Calculated properties

* TaMoCo<sub>6</sub> [P-6m2], -0.75% equibiaxial strain in (0001): PBEsol calculated band gap 0.00 eV
* Ti<sub>2</sub>MnCN<sub>2</sub> [P3m1]: MACE-MPA-0 (machine-learned potential) elastic modulus C<sub>44</sub> 144.4 GPa
* NbN [Fm-3m]: PBEsol cell volume per atom 10.5 Å^3/atom [experiment: volume 10.47 Å³/atom (diffraction)]
* ZnCdGeO<sub>3</sub> [P4mm]: r2SCAN+rVV10 density of states within about 0.4 eV of the Fermi energy 0.118 states/eV per atom
* AlSbO<sub>4</sub> [P2<sub>1</sub>], pressure: 1.5 GPa: revPBE calculated band gap 2.87 eV
* In<sub>4</sub>AlBN<sub>6</sub> [P3m1]: r2SCAN harmonic mean of the directional hole effective masses 0.306 m₀
* marcasite-type RuSb<sub>2</sub>, -2.4% equibiaxial strain in (001): PBE lowest optical-branch frequency at the BZ center (negative for an imaginary mode) 88.15 cm⁻¹
* Zn<sub>3</sub>GeO<sub>4</sub> [Cm], in the Sn<sub>3</sub>GeO<sub>4</sub> lattice: vdW-DF (remark: doubtful: the gap is so narrow that the bands may be crossed or inverted) calculated minimum direct band gap 1.674 eV